* LiGeBiSe3 in P3m1: GAM volume per atom 27.4 A^3/atom
* AgCN in P6mm: r2SCAN+D3(BJ) (remark: doubtful: it relaxed to a cell whose proportions differ from the given one's by over 8%) volume per atom 16.7 A^3/atom
* CMnN2 in R-3m: SevenNet-l3i5 (machine-learned potential) volume per atom 11.8 A^3/atom
* Hf3N6VZr2 in P3m1, ε_biax = +1% in the (0001) plane: r²SCAN volume per atom 11.5 A^3/atom
* Ca2Rh3Pt in R-3m, at 7.5 GPa: optB88-vdW volume per atom 17.3 A^3/atom
* TiNbZn4 in F-43m: GGA-PBEsol volume per atom 14.4 A^3/atom
* Ca2CdO3 in P-3m1: HSE06 volume per atom 13.6 A^3/atom
* Cu5Ni in Cmmm, at p = 5 GPa: r²SCAN volume per atom 10.9 A^3/atom
* AlFeRu2 in Fm-3m, ε_biax = -0.8% in the (110) plane: LDA (remark: not the ground state) volume per atom 12.4 A^3/atom
* CdHg3Te4 in Pmn2_1: GGA-PBEsol volume per atom 34.5 A^3/atom
* trigonal Se in P3_121: HSE06+D3 volume per atom 29.7 A^3/atom [measured: volume 27.26 Å³/atom (diffraction)]
* TeZn in R-3m: rev-vdW-DF2 volume per atom 28.1 A^3/atom [measured: TeZn (F-43m): volume 28.22 Å³/atom (diffraction)]